DFT results

In experiments on LaMnO3 (Pnma), the formation enthalpy is -1425 kJ/mol (298.15 K, experimental standard enthalpy). r2SCAN+U+rVV10 gives LaMnO3 (C2/c, No. 15) a formation energy of -3.0 eV/atom.
r2SCAN+rVV10 predicts that Sr(OH)2·H2O (Cm, No. 8) has a density of 2.95 g/cm³, an energy above competing phases of 28 meV/atom and a cohesive energy of 4.13 eV/atom.
r2SCANh gives AlSi4C4N (I-4, No. 82) a theoretical band gap of 2.6 eV.
r2SCAN+rVV10 predicts that CuZrTe2Cl6 (P-1, No. 2) has a volume of 29 Å³/atom.
r2SCAN+D3 predicts that ordered Hf0.5Zr0.5S3 (Pm, No. 6) has a formation energy of -1.4 eV/atom.
r2SCAN+rVV10 gives Lu4Bi3 (I-43d, No. 220) a density of 11.55 g/cm³, an energy above competing phases of 81 meV/atom, a cohesive energy of 4.43 eV/atom and a states at Fermi level of 0.54 per eV per atom.
DFT (r2SCAN) predicts that ZrTaB5 (C2/m, No. 12) has a formation energy of -0.7 eV/atom.
DFT (r2SCAN) gives LiBC3 (Cmmm, No. 65) an energy above competing phases of 77 meV/atom, a cohesive energy of 6.31 eV/atom and a states at Fermi level of 0.042 per eV per atom.
DD-r2SCANH gives LiPO3 (Pbcn, No. 60) a theoretical band gap of 10.6 eV.
hybrid DFT (HSE06) predicts that Ba2SiSe4 (P21/m) has a theoretical least direct gap of 3.30 eV.
In experiments on SrTa2O6 (orthorhombic, Pnma), the band gap is 4.4 eV. DFT-PBE gives SrTa2O6 (C2/c, No. 15) (nonmagnetic calculation) a theoretical band gap of 3.2 eV.
Experimentally, Se (P21/c) has a volume of 29.81 Å³/atom (299 K, diffraction). DFT-PBE predicts that Se (C2/c) has a volume of 28 Å³/atom.
r2SCANh predicts that Mg4SiTe6 (Cc, No. 9) has a formation energy of -0.8 eV/atom.
hybrid DFT (HSE06) predicts that TiFeCoGa (F-43m, No. 216) has a theoretical band gap of 1.0 eV.
DFT (r2SCAN) gives Lu2YCo6 (R-3m, No. 166) (nonmagnetic calculation) a volume of 14 Å³/atom.
r2SCAN+rVV10 gives NaZnAs (P63/mmc, No. 194) a density of 4.26 g/cm³, an energy above competing phases of 10 meV/atom and a cohesive energy of 2.48 eV/atom.
DFT (r2SCAN) gives Rb3Pd8Tl4 (R-3m, No. 166) (nonmagnetic calculation) a volume of 32 Å³/atom.
r2SCAN+rVV10 predicts that Ga2SnSi2Te3 (R3m) has a density of 4.98 g/cm³, an energy above competing phases of 52 meV/atom and a cohesive energy of 3.56 eV/atom.
DFT (r2SCAN) gives LiMnCoAs (F-43m, No. 216) a volume of 12 Å³/atom.
When FeF3 (R-3c) is measured, the formation enthalpy is -1020 kJ/mol. r2SCAN+U gives FeF3 (Pnma, No. 62) a formation energy of -2.6 eV/atom.
DFT (r2SCAN) predicts that YbUTa3Ge4 (P21) has a largest atomic moment of 2.10 μB, a magnetisation of 0.00 T, a size of the spin polarisation at Fermi level of 0.0 % and a lead of parallel spins over the best other order of -12 meV per magnetic atom.
DFT-PBE predicts that CsClO3 (P213, No. 198) has a theoretical least direct gap of 5.51 eV.
rev-vdW-DF2 gives AsF5 (P63/mmc, No. 194) a density of 3.10 g/cm³ and an energy above competing phases of -195 meV/atom.
DFT (r2SCAN) predicts that La2Cd7Bi7 (Cm) has a density of 7.84 g/cm³, an energy above competing phases of 46 meV/atom, a cohesive energy of 2.25 eV/atom and a states at Fermi level of 0.22 per eV per atom.